First-principles data

Crystal, Symmetry, Method, Result, expt.
cubic perovskite potassium manganese fluoride, Pm-3m, r²SCAN, volume 14.7 Å³/atom, "volume = 14.68 Å³/atom (240 K, diffraction)"
zinc-blende aluminum arsenide, F-43m, vdW-DF3-opt2, energy of formation -0.52 eV/atom, formation enthalpy = -27.8 kcal/mol (298 K)
beta-GaS, P63/mmc, PBE, energy of formation -0.66 eV/atom, formation enthalpy = -196 kJ/mol
pyrite-type manganese diselenide, -, PBE+U, energy of formation -0.56 eV/atom, "formation enthalpy = -180.5 kJ/mol, or -0.62359 eV/atom (298 K)"